DFT results

We ran DFT-LDA on the (110) surface plane of orthorhombic intermetallic AgCuAl2 (space group Pmmm) (film 4.1 angstroms in thickness) (remark: doubtful: it includes the strain energy of another functional's geometry) and found that its surface energy is 1.38 J/m².
When a sheet of YScCl6 (space group R3) (1 layer) is calculated with PET-OMAD-S+D3(BJ) (machine-learned potential), the E_f is -2.26 eV per atom.
When monoclinic tantalum vanadium oxide TaVO5 (space group P2_1/m) is calculated with DFT (r2SCAN), the mean atomic volume is 12.9 Å³ per atom. In the lab, TaVO5 (Pnma) shows a volume of 16.19 Å³/atom (diffraction).
We ran DFT-LDA on L10 AgPd and found that its v_L (polycrystal) is 4.565 km/s, its transverse wave speed c_T in a polycrystalline solid is 2.094 km/s and its Debye temperature Θ_D from the average sound velocity is 284.5 K.
We ran DFT (PBEsol) on a neutral boron vacancy in wurtzite BN (36 atoms/cell) (remark: doubtful: the moment doesn't fit the electron count, so bands are partly filled on this k-mesh) and found that its net magnetic moment of the simulation cell (spin only) is 1.682 Bohr magnetons and its largest atomic spin magnetic moment is 0.406 Bohr magnetons.
We ran DFT (PBEsol) on a gallium-on-aluminum substitution (next to 2 Ag, 6 Al and 4 Ta) in tetragonal intermetallic Ta2AgAl5 (space group P4/mmm) (sublattice concentration 1/20) and found that its ΔE_sub is 0.06 eV.
We ran PET-OMat-S (machine-learned potential) on In substituting for Sn in SnSi5Ge6 (space group P3m1) (1 in 4) and found that its ΔE_sub is 0.18 eV.
When a lead-on-indium substitution (next to 3 As and 1 P) in monoclinic ordered InP0.4As0.6 (space group Cm) (sublattice concentration 1/15) is calculated with DFT (r2SCAN), the ΔE_sub is 1.48 eV.
When the (110) surface plane of L10 NiFe (film 3.5 angstroms in thickness) is calculated with DFT (PBEsol) (remark: doubtful), the near-E_F spin polarization is -56.80 %.
We ran SevenNet-0 (machine-learned potential) on neutral arsenic on the antimony site in tetragonal Rb2Ca2AsSb (space group P4mm) (in-plane strain: +1.5% biaxial, plane: (001), cell size: 24 atoms, μ_i = μ_i(pure element)) and found that its formation energy E_f is -0.09 eV.
We ran DFT (r2SCAN) on the (110) surface plane of cubic intermetallic LiIn (space group Pm-3m) (film 14.2 angstroms in thickness) (remark: doubtful) and found that its workfunction is 3.50 eV.
When an arsenic-on-silicon substitution in rhombohedral Ba3Al3SiGe2 (space group R32) (sublattice concentration 1/4) is calculated with rev-vdW-DF2, the density of states within about 0.4 eV of the Fermi energy is 0.480 states/eV per atom.